{"compound": "monoclinic As2Se3", "space_group": "C2/m, No. 12", "system": "at 4.5 GPa", "method": "PET-OMAD-S+D3(BJ) (machine-learned potential)", "cell volume per atom [Å³ per atom]": 20, "experiment": "As2Se3 (C2/m) at ambient pressure: volume 23.13 Å³/atom (diffraction)"}